Relaxed structures from a DFT study of α-Ga2O3 (R-3c) with In on 1.56% of the Ga sites (6.5×10²⁰ cm⁻³); periodic array of neutral dopants, at the undoped r2SCAN lattice

They can include metastable forms, forms that only their symmetry keeps from distorting, and reference structures, such as a clean host or a free molecule. Many lattices were held, and may come from another functional.

A doped cell (63 Ga, 1 In and 96 O atoms), relaxed in r2SCAN on the undoped crystal's lattice:
160
Lattice="9.971 5.7568 4.4812 -9.971 5.7568 4.4812 0 -11.5135 4.4812" pbc="T T T"
O 0.753 -1.569 1.121
O 0.981 1.437 1.121
Ga 0 0.001 1.944
Ga 0.001 -2.877 2.533
Ga -2.487 1.447 2.526
Ga 2.492 1.439 2.541
O -3.468 0.017 3.334
O 1.727 -5.614 3.365
O -0.975 -4.322 3.357
O -3.253 -3.005 3.375
O 1.736 -3.004 3.361
O -0.753 -1.309 3.361
O 4.229 -1.308 3.363
O 1.513 -0.001 3.363
O -5.74 1.317 3.357
O -0.752 1.312 3.354
O 4.229 1.31 3.365
O -3.244 3.01 3.361
O 1.739 3.009 3.362
O 6.723 3.007 3.365
O -5.973 4.303 3.365
O 4.005 4.318 3.365
Ga 0.003 -5.767 4.189
Ga -2.485 -1.416 4.176
Ga 2.495 -1.439 4.186
Ga -4.978 2.886 4.189
Ga 0.001 2.879 4.181
Ga 4.986 2.878 4.185
Ga 0.002 -8.639 4.775
Ga -2.449 -4.331 4.752
Ga 2.49 -4.311 4.78
Ga -4.996 0.045 4.752
Ga 0.015 0.005 4.775
Ga 4.986 -0.001 4.777
Ga -7.482 4.312 4.78
Ga -2.49 4.321 4.775
Ga 2.492 4.318 4.777
Ga 7.479 4.318 4.777
O -1.734 -8.767 5.598
O 3.249 -8.772 5.613
O 0.764 -7.071 5.6
O -1.494 -5.77 5.598
O 3.468 -5.743 5.618
O -4.158 -4.585 5.564
O 0.755 -4.447 5.602
O 5.739 -4.446 5.603
O -1.74 -2.749 5.607
O 3.25 -2.746 5.602
O 0.985 -1.442 5.602
O 5.963 -1.443 5.595
O -3.921 -1.308 5.564
O -6.72 -0.133 5.607
O -1.699 -0.11 5.611
O 3.249 -0.125 5.606
O -9.215 1.574 5.602
O -4.227 1.591 5.598
O 0.76 1.574 5.592
O 5.737 1.57 5.603
O -6.498 2.877 5.602
O -1.511 2.882 5.598
O 3.476 2.881 5.603
O 8.455 2.877 5.606
O -4.229 4.198 5.6
O 0.754 4.193 5.595
O 5.743 4.184 5.603
O -6.731 5.874 5.618
O -1.735 5.888 5.603
O 3.252 5.884 5.606
O 8.24 5.886 5.595
O -3.999 7.199 5.613
O 0.983 7.193 5.602
In -4.986 -2.878 6.347
Ga -2.488 -7.199 6.423
Ga 2.497 -7.196 6.427
Ga 0.002 -2.881 6.426
Ga 4.986 -2.879 6.426
Ga -7.477 1.442 6.426
Ga -2.492 1.445 6.423
Ga 2.491 1.447 6.419
Ga 7.473 1.434 6.419
Ga -4.988 5.76 6.427
Ga -0.001 5.756 6.426
Ga 4.993 5.755 6.419
Ga -4.978 -5.8 7.028
Ga 0.005 -5.759 7.018
Ga 4.986 -5.756 7.022
Ga -7.52 -1.424 7.028
Ga -2.459 -1.411 7.028
Ga 2.493 -1.441 7.015
Ga 7.482 -1.448 7.008
Ga -4.986 2.884 7.018
Ga -0.01 2.88 7.008
Ga 4.986 2.878 7.013
Ga -2.493 7.196 7.022
Ga 2.491 7.197 7.015
O -0.977 -7.197 7.838
O -3.239 -5.887 7.847
O 1.738 -5.887 7.844
O 6.722 -5.889 7.843
O -0.748 -4.189 7.845
O 4.228 -4.188 7.844
O -8.465 -2.887 7.847
O 1.516 -2.879 7.842
O 6.498 -2.883 7.835
O -0.74 -1.568 7.846
O 4.228 -1.572 7.842
O 9.215 -1.574 7.843
O -3.253 0.139 7.847
O 1.73 0.127 7.838
O 6.734 0.116 7.815
O -5.969 1.447 7.845
O -0.985 1.442 7.843
O 1.719 2.745 7.815
O -3.25 2.752 7.838
O -0.76 4.449 7.835
O -3.475 5.758 7.843
O 1.51 5.76 7.842
O -0.756 7.068 7.844
O 1.734 8.762 7.842
O -0.982 10.073 7.844
O -5.738 -4.248 7.897
O -3.423 -2.845 7.897
O -5.795 -1.542 7.897
O 4.009 1.442 7.856
O 4.229 4.442 7.856
Ga -7.483 -4.33 8.678
Ga -2.48 -4.316 8.678
Ga 2.492 -4.319 8.667
Ga 7.479 -4.319 8.662
Ga -4.994 0.011 8.678
Ga -0.01 0.003 8.67
Ga 5.002 -0.018 8.657
Ga -2.494 4.318 8.662
Ga 2.469 4.313 8.657
Ga -0.001 8.637 8.667
Ga 2.459 1.408 9.234
Ga -4.986 -2.878 9.274
Ga 0.007 -2.879 9.261
Ga 4.982 -2.893 9.256
Ga -2.497 1.439 9.256
Ga -0.011 5.767 9.256
O 3.094 3.015 10.045
O 5.969 -4.324 10.073
O -1.722 -3.01 10.099
O 3.244 -3.01 10.083
O 5.74 -1.352 10.092
O -4.235 -1.306 10.094
O 0.757 -1.309 10.083
O -1.52 -0.005 10.081
O 3.475 0.003 10.088
O 0.736 1.3 10.08
O -1.74 3.007 10.079
O 0.945 4.34 10.092
O -1.743 5.628 10.073
Ga -2.495 -1.443 10.909
Ga 2.49 -1.44 10.908
Ga -0.005 2.876 10.904
Ga -0.005 -0.003 11.5
O 1.732 -0.136 12.326
O -0.759 1.567 12.319
